First-principles data

CaSnSe2 (#123) by r²SCAN → ΔHf -1.36 eV per atom
Mg2VRh5B2 (#127) by r2SCAN+rVV10 → ΔHf -0.57 eV per atom
Ba2AsS3I (Pnma) by r2SCAN+rVV10 → ΔHf -1.68 eV per atom
CaNd5Mg3 (#193) by r²SCAN → ΔHf -0.01 eV per atom
KAlTe2 (I4/mcm) by HSE06 → ΔHf -0.93 eV per atom
imiterite Ag2HgS2 by r2SCAN+rVV10 → ΔHf -0.17 eV per atom
Hf2BeAl3 (#166) by r²SCAN → ΔHf -0.46 eV per atom
CsCu4S3 (#123) by r²SCAN → ΔHf -0.53 eV per atom
Sc4Fe4Ge7 (#139) by r²SCAN → ΔHf -0.52 eV per atom
Sr7NiRh8Te8O48 (P1) by r²SCAN → ΔHf -1.52 eV per atom
AgScTe2 (#113) by r2SCAN+rVV10 → ΔHf -0.91 eV per atom
Ca8La8Mn7Fe8SiO48 (#1) by r2SCAN+U → ΔHf -2.75 eV per atom
Mg5CdO6 (#12) by r2SCAN+rVV10 → ΔHf -2.69 eV per atom
Mg4Zr (I4/mmm) by r²SCAN → ΔHf 0.01 eV per atom
SrAs3 (strontium triarsenide) (#12) by HSE06 → ΔHf -0.66 eV per atom
Sr3MgSi2O8 (tristrontium magnesium disilicate) (#15) by r²SCAN → ΔHf -3.26 eV per atom; vs measured: Sr3MgSi2O8 (P21/c): formation enthalpy -1058.9 kcal/mol (298 K)
La12Ni23Rh36Pd (P-6m2) by r²SCAN → ΔHf -0.36 eV per atom
In4C3 (#220) by r2SCAN+rVV10 → ΔHf 0.95 eV per atom
La3SnO6 (#148) by r2SCAN+rVV10 → ΔHf -3.17 eV per atom
Mg8Hg8Cd16OSe31 (Cm) by HSEsol → ΔHf -0.80 eV per atom
Na2Zn3SnAs4 (#8) by r²SCAN → ΔHf -0.41 eV per atom
GaIr2O6 (#113) by r²SCAN → ΔHf -1.22 eV per atom
Bi2WO6 (BWO) (#41) by r²SCAN → ΔHf -1.84 eV per atom; vs measured: Bi2WO6 (Pca21): formation enthalpy -1441 kJ/mol (oxide-melt solution calorimetry)
Mg15ZnSn16As16P16 (C2) by HSEsol → ΔHf -0.36 eV per atom